First-principles data

Task: estimate the r2SCAN result for Cd_Ag (next to 6 Ag and 6 In) in monoclinic AgIn (#6) (10% Cd substitution).
Answer: lattice constant a 6.024 Å, lattice constant b 4.570 Å, lattice constant c 8.378 Å, mean distance from the doped site to its 12 nearest neighbours 3.125 Å and change in volume per atom 2.001 %

Q: What does PBE give for the (1 0 0) surface plane of PbFCl-type praseodymium oxide chloride (4.0 Å thick)?
A: The ionization potential is 4.4 eV.

Task: estimate the PBE result for tetragonal CrTiN2 (#123) (remark: doubtful: the average over energy may be far from the value at the Fermi level itself, and can even change the other way).
Answer: density of states within about 0.4 eV of the Fermi level 0.412 states/eV per atom and spin polarisation near the Fermi level -0.07 %

Q: What does SevenNet-0 (machine-learned potential) give for zinc-blende FeN (F-43m)?
A: The volume is 9 Å³/atom.
Experimentally, it has a volume of 9.99 Å³/atom (diffraction).

Task: estimate the PBEsol result for rhombohedral cadmium hafnate (CdHfO3) (#161) (remark: doubtful).
Answer: mean distance to the nearest neighbour 2.082 Å and lattice constant c 14.33 Å

Task: estimate the rSCAN result for CsCl-type TiCo (remark: doubtful).
Answer: density of states within about 0.4 eV of the Fermi level 1.276 states/eV per atom

Q: What does PBEsol give for a 2D form of lead(II) sulfite (PbSO3) (remark: doubtful)?
A: The electron effective mass is 1.15 m_e.

Task: estimate the PET-OMAD-S (machine-learned potential) result for rock-salt aluminium arsenide.
Answer: volume 18 Å³/atom
As measured, AlAs (F-43m) has a volume of 22.67 Å³/atom (diffraction).